Simulation summary

PET-MAD-S 1.6 (machine-learned potential) predicts that a neutral S-on-Se antisite in Y2SSe2 in Immm (35-atom cell, from the pure elements) has a formation energy of -0.40 eV. r²SCAN+rVV10 gives a Te_Br center in monoclinic Ba₂HgO₂Br₂ in C2/m, No. 12 (1/8 substitution) a substitution energy of 3.10 eV. PBEsol predicts that orthorhombic Ag₂In₃Bi(110) surface in Fmm2, No. 42 (9.9 Å slab) has a theoretical band gap of 0.00 eV. r2SCAN gives a Ta_W center in cubic WMn₂Si in Fm-3m, No. 225 (1/8 substitution) a lattice constant a of 5.759 Å, a mean distance from the doped site to its 8 nearest neighbours of 2.521 Å and a change in volume per atom of 0.532 %. PBEsol gives orthorhombic La₃AuAg₃(100) surface in Imm2, No. 44 (7.4 Å slab) a density of states within about 0.2 eV of the Fermi level of 0.870 states/eV per atom. r2SCAN gives Mn substituting for Ti in ZrTiAs2 in P63mc (1 in 8) a lattice constant a of 3.751 Å, a lattice constant c of 12.45 Å, a mean distance from the doped site to its 6 nearest neighbours of 2.618 Å and a change in volume per atom of 0.456 %. r2SCAN gives a Cl_S center (next to 2 Hf and 1 Zr) in a sheet of HfZrTiS₆ (Cl doping level: 3.33%) a net spin moment of the cell of 1 μB and a largest spin moment on one atom of 0.359 μB. rev-vdW-DF2 predicts that a sheet of SnGeS2Se2 in P21/m (2 layers) has an electron affinity of 5.53 eV. r2SCAN predicts that orthorhombic CdSiN₂(010) surface in Pna2₁, No. 33 (13.3 Å slab) has a surface energy of 1.92 J/m2. HSEsol predicts that hexagonal Zn₄Al₃(0001) surface in P6₃/m, No. 176 (4.6 Å slab) (remark: doubtful: it includes the strain energy of another functional's geometry) has a surface energy of 0.69 J/m2. r²SCAN+rVV10 gives a Pb_Cu center (site 2 of 3) in orthorhombic Cu₂GaAlO₄ in Imm2, No. 44 (1/8 substitution) a substitution energy of 1.36 eV. r²SCAN+D3(BJ)-ATM predicts that Mn5Si3-type Y₅Si₃ has a density of states within about 0.4 eV of the Fermi level of 0.560 states/eV per atom. SevenNet-l3i5 (machine-learned potential) predicts that trigonal CdHg₃Zn₂S₆ in P3m1, No. 156 has an elastic constant C44 of 14.73 GPa and a Poisson's ratio (Hill average) of 0.364. HSE06@PBE predicts that wurtzite BP in P63mc has a theoretical band gap of 1.71 eV. Measurements on BP (zinc blende, F-43m) find a band gap of 2.0 eV. r²SCAN+D3(BJ) gives a neutral Al interstitial in In7AlSb8 in Amm2 (32-atom cell, from the pure elements) (remark: doubtful) a formation energy of 2.39 eV. vdW-DF3-opt1 gives rhombohedral SrZn₂In(11-20) surface in R3m, No. 160 (6.6 Å slab) (remark: doubtful: it includes the strain energy of another functional's geometry) a surface energy of 0.79 J/m2. sX-LDA predicts that a sheet of MoSeTe in P63mc (2 layers) has a theoretical smallest direct gap of 0.821 eV. PET-OMat-S (machine-learned potential) predicts that the (100) surface of CaPd2In7 in I4/mmm (6.9 Å film) has a surface energy of 0.58 J/m2. rVV10 predicts that Co substituting for Ir (site 2 of 2) in RuIr3 in I4/mmm (1 in 24) (remark: doubtful: it includes the strain energy of another functional's geometry) has a substitution energy of 0.20 eV. TASK gives a neutral Sb vacancy (site 2 of 2) in In2AsSb in P1 (32-atom cell) a theoretical widest gap near the Fermi level of 0.763 eV and a theoretical gap between filled and empty levels of 0.000 eV. Experimentally, InAs0.50Sb0.50 (alloy, zinc blende, F-43m) has a band gap of 0.11 eV (film, 5 K, magneto-infrared transmission). PET-OMAD-S (machine-learned potential) predicts that a V_Mn (q = 0) center (site 2 of 2) in hexagonal elemental manganese in P6₃/mmc, No. 194 (36-atom supercell, elemental reference states) has a formation energy of 2.66 eV. rVV10 gives a 2D slab of tetragonal NbSiSe in P4/nmm, No. 129 (layer count 1) a formation energy of -0.53 eV/atom. r2SCAN gives A15 wolfram(311) surface (3.6 Å slab) a density of states within about 0.2 eV of the Fermi level of 1.058 states/eV per atom. PET-OMAD-S (machine-learned potential) predicts that monoclinic In₂Al₃P₂As₃ in C2, No. 5 (remark: without LO-TO splitting) has a highest zone-center phonon of 414 cm-1.